DFT results

formula  space group  case  observed  method  remark  result
NbFeBa2O6  P4/mmm, No. 123  -  -  r²SCAN  -  net magnetic moment μ 0.5 μB per atom
zinc-blende CdS  F-43m, No. 216  -  band gap 2.42 eV (sphalerite, 298 K)  GW (G0W0 from PBE)  -  calculated band gap 2.2 eV
WNbC  P3m1  -  -  PET-OMat-S (machine-learned potential)  -  E_form -0.3 eV/atom
Au2CoRh  C2/m, No. 12  -  -  SevenNet-l3i5 (machine-learned potential)  -  lowest ω_opt(Γ) (< 0 if imaginary) 54.68 1/cm
C15 Laves phase BaPd2  Fd-3m  +0.8% biaxial strain in the (001) plane  -  LDA  -  calculated band gap 0.0 eV
SnSeTe  P63mc, No. 186  -  -  LDA  -  mean atomic volume 27 Å3/atom
Ga2AlPAs2  P3m1  -0.75% biaxial strain in the (11-20) plane  -  GGA-PBEsol  -  hole effective mass mh* harmonically averaged over directions 0.153 m0; strain energy per atom 1.239 meV per atom; mean biaxial stress (tension positive) -1.218 GPa
Ru9Nb2Ta  P4/mmm, No. 123  -  -  PET-MAD-S 1.6 (machine-learned potential)  -  isotropic shear modulus μ (Hill approximation) 86.31 GPa; E_Hill 231.2 GPa; single-crystal elastic constant C11 290.6 GPa; single-crystal elastic constant C12 213.8 GPa; single-crystal elastic constant C13 215.4 GPa; single-crystal elastic constant C33 291.0 GPa
NiCo5Ti4  P4/mmm, No. 123  -  -  AM05  -  net magnetic moment μ 0.1 μB per atom
MgO  P63mc, No. 186  -  -  GGA-PBE  -  effective mass of electrons 0.34 m0
AlCu  Pm-3m  on the lattice of TiCu  -  PET-OMAD-S (machine-learned potential)  without LO-TO splitting  highest phonon wavenumber at q = 0 (without LO–TO splitting) 206 1/cm
SnSi5C6  P3m1, No. 156  -  -  GFN1-xTB (tight binding)  -  lowest ω_opt(Γ) (< 0 if imaginary) 81.21 1/cm
AgLiCO3  Cc, No. 9  -  -  PBE+D3(BJ)  doubtful: it includes the strain energy of another functional's geometry  E_form -1.3 eV/atom
InAuCa2O4  P4/mmm, No. 123  -  -  LDA  -  mean density of states in a window of roughly ±0.2 eV centred on EF 0.153 states/eV per atom
Heusler Co2MnSi  Fm-3m, No. 225  -  saturation moment per atom 1.225 μB  WC  -  net magnetic moment μ 1.2 μB per atom
hcp Ir  P63/mmc, No. 194  -  -  CHGNet 0.3.0 (machine-learned potential)  -  energy relative to fcc -9.90 meV per atom